Q: What does DFT (PBEsol) give for InBAl2As4 (Pm) (-2.4% uniaxial strain along [100])?
A: The harmonic mean of the directional hole effective masses is 0.174 m0.

Q: What does GW (G₀W₀@PBE) give for SiO2 (I41/amd)?
A: The theoretical minimum direct band gap is 9.791 eV.
In experiments on SiO2 (P42/mnm), the optical gap is 8.75 eV (single crystal, 290 K, optical absorption threshold).

Task: estimate the PW91 result for PtFe3 intermetallic (P4/mmm) (on the lattice of MnFe3).
Answer: DOS near EF (about ±0.2 eV) 1.258 states/eV per atom, Fermi-surface average of vF 2.564 10⁵ m/s, DOS spin polarization near EF -14.64 % and largest atomic spin magnetic moment 2.121 μ_B
When unstrained PtFe3 (Cu3Au type, Pm-3m) is measured, the ordered moment is 2.7 μB (for Fe, 4.2 K, atomically ordered).

Task: estimate the DFT-LDA result for WMoN2 (tungsten molybdenum nitride) (P-3m1) (+1% biaxial strain in the (0001) plane, other dimensions held).
Answer: theoretical VBM–CBM gap 0.00 eV

Task: estimate the r²SCAN+rVV10 result for PbSrNb2O6 (lead strontium niobium oxide) (P4/mmm).
Answer: DOS near EF (about ±0.2 eV) 0.307 states/eV per atom

Q: What does DFT (PBE) give for NaCl-type ZrB (Fm-3m) (on the lattice of ZrC)?
A: The DOS near EF (about ±0.2 eV) is 0.528 states/eV per atom, the Fermi-surface average of vF is 6.836 10⁵ m/s, the GH is 106.2 GPa, the Young's modulus E in the Hill approximation is 279.2 GPa, the second-order elastic constant C11 is 550.4 GPa and the second-order elastic constant C12 is 100.1 GPa.

Q: What does DFT (r2SCAN) give for AgVF5 (silver vanadium fluoride) (Pnma)?
A: The largest atomic spin magnetic moment is 0.970 μ_B.

Task: estimate the DFT (PBEsol) result for ScInN2 (scandium indium nitride) (R-3m).
Answer: lowest zone-center optical phonon frequency (negative if imaginary) 136.1 cm^-1

Task: estimate the DFT (r2SCAN) result for a two-dimensional crystal of CdI2 (cadmium iodide).
Answer: VBM depth below vacuum 6.70 eV

Task: estimate the DFT (PBEsol) result for Ta3WVC5 (Imm2).
Answer: mean atomic volume 10.4 Å3/atom

Q: What does PBE+D3(BJ) give for gamma-GaSe (+2% biaxial strain in the (0001) plane, other dimensions held)?
A: The strain energy per atom is 6.296 meV/atom and the half-trace of the in-plane stress tensor (compression negative) is 2.159 GPa.

Q: What does DFT (PBEsol) give for θ-TaN (P-6m2) (+1.5% biaxial strain in the (0001) plane, other dimensions held)?
A: The DOS near EF (about ±0.2 eV) is 0.038 states/eV per atom, the strain energy per atom is 12.71 meV/atom and the half-trace of the in-plane stress tensor (compression negative) is 12.45 GPa.

Task: estimate the DFT-LDA result for SnGeTe2 (Pmn21) (at 4 GPa).
Answer: mean atomic volume 25.8 Å3/atom

Q: What does PET-OMat-S (machine-learned potential) give for orthorhombic MgGeN2 (Pna21) (+2% uniaxial strain along [010])?
A: The mean atomic volume is 12.2 Å3/atom.

Q: What does PBE+D3(BJ) give for Pt2SSe3 (Cm) (-0.8% biaxial strain in the (100) plane)?
A: The theoretical VBM–CBM gap is 0.00 eV.

Q: What does DFT (r2SCAN) give for PbSnSSe (Amm2) (at 6 GPa)?
A: The longest Pb bond length in the first coordination shell is 2.930 angstrom and the volume change is -11.82 %.

Task: estimate the DFT (PBE) result for PdAgCoIn intermetallic (P3m1).
Answer: D_calc 9.687 g/cm^3, a 2.976 angstrom and average Co-site bond length (12 nearest neighbors) 2.841 angstrom

Q: What does DFT (PBE) give for LiAg2 (P-3m1)?
A: The lowest zone-center optical phonon frequency (negative if imaginary) is 51.91 cm^-1.

Q: What does rev-vdW-DF2 give for ZrSnPtSe6 (zirconium tin platinum selenide) (R3) (-1.6% biaxial strain in the (0001) plane)?
A: The theoretical VBM–CBM gap is 0.55 eV.

Q: What does PET-OMat-S (machine-learned potential) give for IrCo3 intermetallic (Pm-3m) (on the lattice of TaCo3)?
A: The lowest zone-center optical phonon frequency (negative if imaginary) is 125.2 cm^-1.

Task: estimate the optB86b-vdW result for HfZrWMo3 (R3m) (+3% biaxial strain in the (0001) plane, other dimensions held).
Answer: DOS near EF (about ±0.2 eV) 0.538 states/eV per atom

Task: estimate the GLLB-SC result for GaAlN2 (Cm) (-3.6% biaxial strain in the (100) plane, other dimensions held).
Answer: theoretical minimum direct band gap 4.955 eV

Q: What does DFT-LDA give for Au3Ga intermetallic (Pm-3m)?
A: The theoretical VBM–CBM gap is 0.00 eV.

Q: What does hybrid DFT (HSE06) give for a two-dimensional crystal of MoSeTe (+0.5% biaxial strain in its plane) (remark: doubtful)?
A: The VBM depth below vacuum is 5.94 eV.

Q: What does DFT (PBE) give for Ga2AlNSb2 (I-4m2) (+1% biaxial strain in the (110) plane)?
A: The DOS near EF (about ±0.2 eV) is 0.345 states/eV per atom, the strain energy per atom is 1.026 meV/atom and the half-trace of the in-plane stress tensor (compression negative) is 0.705 GPa.

Task: estimate the DFT (PBE) result for cubic GaSb.
Answer: Vickers hardness (empirical model) 4.262 GPa, vL (polycrystal) 3.944 km/s, transverse acoustic velocity vT in polycrystalline form 2.308 km/s and Debye temperature derived from elastic moduli 245.2 K
As measured, it has a Vickers hardness of 3.9 GPa, a longitudinal speed of sound of 4.3 km/s, a transverse speed of sound of 2.52 km/s and a Debye temperature of 266 K (referred to 0 K).

Q: What does PBE+D3(BJ) give for WMoS4 (tungsten molybdenum sulfide) (P-6m2)?
A: The enthalpy of formation is -0.98 eV per atom.

Q: What does DFT (PBEsol) give for BAlSb2 (P-4m2) (+2.4% uniaxial strain along [110])?
A: The lowest zone-center optical phonon frequency (negative if imaginary) is 69.49 cm^-1.

Q: What does MACE-MPA-0 (machine-learned potential) give for BaCaSn2O6 (barium calcium tin oxide) (P4/mmm)?
A: The GH is 80.13 GPa, the Young's modulus E in the Hill approximation is 202.3 GPa, the second-order elastic constant C11 is 262.8 GPa, the second-order elastic constant C12 is 87.46 GPa, the second-order elastic constant C13 is 77.53 GPa and the second-order elastic constant C33 is 266.6 GPa.

Task: estimate the r²SCAN+rVV10 result for ZrNi3 (Pm-3m) (on the lattice of TiNi3).
Answer: K0 309 GPa

Task: estimate the hybrid DFT (HSE06) result for baddeleyite-type TiO2 (at 4 GPa).
Answer: theoretical VBM–CBM gap 3.74 eV
As measured, TiO2 (phase not stated) at ambient pressure has a band gap of 3.0 eV (bulk).

Q: What does DFT (PBE) give for ScTaN2 (scandium tantalum nitride) (P63/mmc) (+0.75% shear strain between [11-20] and [0001])?
A: The nearest-neighbor distance averaged over all atoms is 2.205 angstrom, the minimum first-shell coordination distance d_min of Sc is 2.202 angstrom and the longest Sc bond length in the first coordination shell is 2.218 angstrom.